Calculated properties

- LiH2N (space group Fddd): PBE+D3 (remark: doubtful: it includes the strain energy of another functional's geometry) total energy with respect to the I-4 structure -1.71 meV/atom
- purple gold (space group Fm-3m), same cell size and shape as AuGa2: MS2 DOS within ~0.2 eV of EF 0.302 states/eV per atom, average band velocity magnitude at EF 11.17 10⁵ m/s
- Cu2NiSn (space group Cmcm), +0.5% biaxial strain in the (001) plane: DFT (LDA) DOS within ~0.2 eV of EF 0.427 states/eV per atom, strain-induced change in total energy 0.393 meV/atom, mean biaxial stress (tension positive) 1.107 GPa
- hcp elemental tin (space group P6_3/mmc): PBE+D2 mean atomic volume 29.0 A^3/atom; vs measured: Sn (I41/amd): volume = 27.05 Å³/atom (diffraction)
- ZrGe2N4 (space group R3m): DFT-PBE average electron effective mass 0.13 m_e
- Cd5S2Se2Te (space group I-4m2): DFT-PBEsol average electron effective mass 0.06 m_e
- Ba2MnSnO6 (space group P-3m1), uniaxial [0001] strain of +0.5%: DFT-PBE mean atomic volume 15.9 A^3/atom
- BaPbZr2O6 (space group Pmm2), uniaxial [001] strain of -0.8%: DFT-PBEsol unit-cell parameter a 4.175 Å, b-axis lattice constant 8.343 Å, lattice constant c 4.168 Å, ρ_calc 7.125 g/cm³, mean distance to the closest neighbouring atom 2.181 Å, shortest center-to-vertex distance in the Zr coordination polyhedron 2.011 Å
- cubic dimagnesium germanide: DFT (r2SCAN) polycrystalline shear modulus in the Voigt-Reuss-Hill approximation 49.58 GPa, E_VRH 114.7 GPa, C11 124.2 GPa, C12 21.50 GPa, C44 48.43 GPa; vs measured: shear modulus = 46.8 GPa (Voigt average from measured stiffnesses), C11 = 118 GPa (single crystal, 298 K, adiabatic), C12 = 23 GPa, C44 = 47 GPa (single crystal, 298 K, adiabatic)
- In2GaN3 (space group Pm): GFN1-xTB (tight binding) polycrystalline shear modulus in the Voigt-Reuss-Hill approximation 36.59 GPa, E_VRH 95.83 GPa
- NiBi2SnO6 (space group R3): DFT-PBE (remark: doubtful: it includes the strain energy of another functional's geometry) formation energy from the elements -1.21 eV per atom
- ordered W0.5Mo0.5O3 (space group P4/mmm): PET-OMat-S (machine-learned potential) polycrystalline shear modulus in the Voigt-Reuss-Hill approximation 127.5 GPa, E_VRH 317.1 GPa, C11 561.9 GPa, C12 29.43 GPa, C13 28.07 GPa, C33 561.5 GPa
- cubic indium zinc sulfide: PET-OMat-S (machine-learned potential) mean atomic volume 22.1 A^3/atom; vs measured: volume = 21.21 Å³/atom (diffraction)
- zinc blende gallium(III) antimonide, at p = 4 GPa: GW (G₀W₀@PBE) calculated Eg 0.97 eV; vs measured: GaSb (zincblende, F-43m) at ambient pressure: band gap = 0.7 eV (300 K)
- V2SiC (space group P4/mmm): PET-OMAD-S (machine-learned potential) K0 199 GPa
- GeSi2C2Sn (space group P3m1): DFT-PBEsol mean atomic volume 15.4 A^3/atom
- LiAgPtSn (space group F-43m): DFT-PBEsol (remark: without LO-TO splitting) highest-frequency Γ mode without LO–TO splitting 329 cm-1
- KPb2PCl2 (space group P-6m2): PBE+D3(BJ) formation energy from the elements -1.08 eV per atom
- Pd2AuBi (space group Fm-3m): DFT-PBE K0 115 GPa
- TlSbPF (space group R3m), uniaxial [1-100] strain of -0.75%: DFT (LDA) (remark: doubtful: it relaxed to a cell whose proportions differ from the given one's by over 8%) strain-induced change in total energy 0.154 meV/atom, applied uniaxial stress (σ > 0 for tension) -0.312 GPa
- BaAlSi (space group P-6m2), (0001)-plane biaxial strain: -1.5%: AM05 (remark: without LO-TO splitting) highest-frequency Γ mode without LO–TO splitting 449 cm-1
- Pb2ZrNbO6 (space group P4/mmm): SevenNet-0 (machine-learned potential) (remark: without LO-TO splitting) highest-frequency Γ mode without LO–TO splitting 592 cm-1
- CoNi3Sn4 (space group R3): DFT-PBE formation energy from the elements 0.00 eV per atom
- La4Zr3O12 (space group R-3), (10-10)-plane biaxial strain: -0.8%: DFT-PBE calculated smallest valence-to-conduction band gap at the same k-point 3.948 eV
- Ir2Ni (space group P-3m1): vdW-DF-C09 calculated Eg 0.00 eV
- dipotassium diselenide (space group P-62m), same cell size and shape as KTe: DFT-PBEsol lowest zone-center optical phonon frequency (negative if imaginary) 28.24 cm-1
- Cu2S (space group P43212), -0.5% uniaxial strain along [110]: DFT (r2SCAN) strain-induced change in total energy 0.079 meV/atom, applied uniaxial stress (σ > 0 for tension) -0.365 GPa
- Zn4Te2SSe (space group P1): DFT-PBEsol mean atomic volume 24.1 A^3/atom
- tantalum(V) oxide (space group Pmmn): WC calculated smallest valence-to-conduction band gap at the same k-point 2.836 eV; vs measured: Ta2O5 (Amm2): band gap = 4.0 eV (powder, diffuse reflectance)
- Ga5BiAl2O12 (space group R3): DFT-PBEsol average electron effective mass 0.47 m_e
- InGaSeTe (space group R3m): PET-OMat-S+D3(BJ) (machine-learned potential) C44 11.94 GPa
- scandium orthotantalate (space group Cmc2_1), at p = 5 GPa: DFT (r2SCAN) (remark: doubtful) directional harmonic mean hole mass ⟨1/mh*⟩⁻¹ 2.467 m_e